* Na4AuI2Cl in P-1: PBEsol+D3 mh* (harmonic average over directions) 0.916 m0
* Fe3Ta2Zr in P4/mmm: PBEsol K0 207 GPa
* Sn4Ge2S3Te3 in P2/m: vdW-DF2 V/N 31.3 Å³/atom
* In7P2AsSb4 in R3m: PET-MAD-S 1.6 (machine-learned potential) V/N 31.2 Å³/atom
* scheelite-type lutetium orthovanadate, [110] axis strained uniaxially by +3%: HSE06+BSE spectral reflectance at 589 nm 15.75 %, refractive index at 589 nm 2.316
* Ag3Au in Pmm2: PBEsol modulus of rigidity (Hill average) 35.35 GPa, Hill-averaged Young's modulus 97.30 GPa, Hill-averaged Poisson ratio 0.376, longitudinal sound speed in the polycrystalline material 3.713 km/s, transverse acoustic velocity vT in polycrystalline form 1.654 km/s, θD from the mean sound velocity 217.3 K
* RhFe4Ti5 in P4/mmm: optB88-vdW calculated E_gap 0.00 eV
* C10H10F6IN2P in C2/m: HSE06+D3 unit-cell edge length a 13.63 Å, lattice parameter b 6.717 Å, c-axis lattice parameter 8.261 Å, crystal density 1.959 g/cm³, average nearest-neighbour interatomic distance 1.261 Å, angle between the a and c axes of the conventional cell 105.4 degrees [lab value: a = 13.683, b = 6.749, c = 8.405 Å (single crystal, 170 K, single-crystal X-ray diffraction, on the paper's own axes)]
* ZrPt2SSe5 in Cm: r2SCAN+D3(BJ) calculated E_gap 0.63 eV
* Mg2PN3 in Cmc21: mBEEF calculated lowest direct band-gap energy E_dir 5.335 eV
* TiW4TaN6 in P-6m2: r2SCAN formation energy -0.68 eV/atom
* SnNb3Ge5 in C2: HSE06 V/N 16.7 Å³/atom
* TaW5Mo in Fmm2, -3% biaxial strain in the (001) plane: GAM DOS within ~0.2 eV of EF 0.390 states/eV per atom
* HfIn2Br2I4 in C2/m, +3% biaxial strain parallel to (100): HSE06 largest Hf–ligand distance in the first coordination shell 2.869 Å, εzz (z normal to the (100) plane) -1.869 %
* TlH2N in P21/m, +0.5% biaxial strain in the (001) plane: B1WC calculated lowest direct band-gap energy E_dir 1.855 eV
* ZrSi7C3Ge5 in R3m: PET-MAD-S 1.6 (machine-learned potential) frequency of the lowest Γ-point optical mode (negative values denote imaginary frequencies) 16.47 cm⁻¹
* ordered Ba0.5Ca0.5Mg2P2 in Cmme: PBEsol (remark: doubtful) mh* (harmonic average over directions) 0.457 m0
* Sn6H16O4P2 in P-1, +0.75% biaxial strain parallel to (100): r2SCAN+D3(BJ) calculated lowest direct band-gap energy E_dir 2.858 eV
* KScBi2O6 in R3, R3 order with 50% unlike pairs: HSE06 V/N 14.7 Å³/atom
* C32H34N2O2Te2 in P-1: LDA (remark: doubtful: it includes the strain energy of another functional's geometry) formation energy -0.12 eV/atom
* Ir2MnHf in Fm-3m: r2SCAN net magnetization 1.25 μB per atom
* Y3FeAl5 in P-62m: PBEsol (remark: not the ground state) frequency of the lowest Γ-point optical mode (negative values denote imaginary frequencies) 92.51 cm⁻¹
* CeY2In3 in P4/mmm: LDA net magnetization 0.10 μB per atom
* Ce2S2Te in P-3m1, at the lattice parameters of Lu2S2Te: r2SCANh net magnetization 0.40 μB per atom